Formula & Symmetry & Case & Functional & Remark & Mean atomic volume [Å3/atom] & measured \\
\hline
NaAlSSe & R3m & - & revPBE+D3(BJ) & - & 24.6 & - \\
SrCaRu2O6 & P4/mmm & - & SevenNet-l3i5 (machine-learned potential) & - & 12.4 & - \\
Mg2Zn2S3Se & Amm2 & +1% biaxial strain in the (100) plane & optB88-vdW & - & 23.2 & - \\
Zr$_4$Al$_2$CN & P$\bar{3}$m1 & - & PET-OMat-S (machine-learned potential) & - & 17.0 & - \\
Zn$_3$SSe$_2$ & Imm2 & - & PBE & - & 22.4 & - \\
Ag2CuSn & Pmm2 & -1% uniaxial strain along [010] & SevenNet-l3i5 (machine-learned potential) & - & 17.9 & - \\
BaPbTi$_2$O$_6$ & Fm$\bar{3}$m & at 16 GPa & PET-MAD-S 1.6 (machine-learned potential) & - & 11.5 & - \\
ordered ZnSe$_{0.5}$Te$_{0.5}$ & Amm2 & - & MS2 & - & 22.1 & - \\
1T-TiSe$_2$ & - & - & PBE+D3(BJ) & - & 20.5 & volume = 21.60 Å³/atom (diffraction) \\
Te & C2/m & - & PET-MAD-S 1.6 (machine-learned potential) & doubtful & 32.5 & Te (P3121): volume = 33.94 Å³/atom (diffraction) \\
GaAlAsSb & Pmm2 & -1.5% uniaxial strain along [100] & PET-OMat-S+D3(BJ) (machine-learned potential) & - & 25.6 & - \\
ordered Si$_{0.5}$Sn$_{0.5}$ & Cm & - & AM05 & - & 26.8 & - \\
MnCoB$_2$ & Pmn2$_1$ & - & PET-OMat-S (machine-learned potential) & - & 8.1 & - \\
SiC$_3$ & Imm2 & +1% uniaxial strain parallel to [100] & GFN1-xTB (tight binding) & - & 8.4 & - \\
In$_3$NP$_2$ & P3m1 & - & optB88-vdW & - & 23.2 & - \\
Fe$_5$Mo$_3$ & Im$\bar{3}$m & biaxial ε$_∥$ = +2.4%, (111) plane & EAM (force field) & - & 13.5 & - \\
InNbS$_4$ & Cmmm & at 4 GPa & PBEsol & - & 21.1 & - \\
CsLuHf2O6 & Amm2 & at 1.5 GPa & PBEsol & - & 13.9 & - \\
YLuTa2O8 & P2 & -2.4% biaxial strain in the (010) plane & PBEsol & - & 11.7 & - \\
Sr$_2$TiGeO$_6$ & Fm$\bar{3}$m & - & revPBE & - & 12.1 & - \\
ordered ZnS$_{0.625}$Se$_{0.375}$ & P3m1 & biaxial ε$_∥$ = +2%, (0001) plane & Stillinger-Weber (force field) & - & 21.4 & - \\
rock-salt PbSe & Fm-3m & at 2 GPa & GFN1-xTB (tight binding) & - & 25.5 & PbSe (Fm-3m) at ambient pressure: volume = 28.45 Å³/atom (120 K, diffraction) \\
TaV$_2$ Laves phase & Fd$\bar{3}$m & -0.75% uniaxial strain parallel to [001] & PBE & - & 15.2 & unstrained TaV2 (Fd-3m): volume = 15.29 Å³/atom (diffraction) \\
zinc-blende ZnS & F$\bar{4}$3m & +0.5% uniaxial strain parallel to [110] & PET-MAD-S 1.6 (machine-learned potential) & - & 19.6 & unstrained ZnS (F-43m): volume = 19.84 Å³/atom (diffraction) \\
orthorhombic tridymite (SiO2) & C2221 & +2.4% uniaxial strain along [100] & non-SCC DFTB (tight binding) & - & 14.4 & unstrained SiO2 (C2221): volume = 15.08 Å³/atom (diffraction) \\
Ga$_2$AlP$_3$ & P3m1 & - & PBE & - & 20.9 & - \\
Ba2ZrPbO6 & P4/mmm & at 2.5 GPa & PET-OMAD-S (machine-learned potential) & - & 14.9 & - \\
AlPO$_4$ & I$\bar{4}$ & biaxial ε$_∥$ = -1%, (001) plane & r2SCAN & - & 15.1 & unstrained AlPO4 (I-4): volume = 12.94 Å³/atom (diffraction) \\
In$_2$GaSe$_2$S$_2$ & P3m1 & at 2 GPa & r2SCAN+D3(BJ) & - & 24.4 & - \\
ZrWS$_3$Se & P3m1 & - & LDA & - & 19.4 & - \\
WSSe & Pm & - & GFN1-xTB (tight binding) & - & 17.9 & - \\
ZrTa4C5 & C2/m & +1.6% biaxial strain in the (001) plane & r2SCAN & - & 11.7 & - \\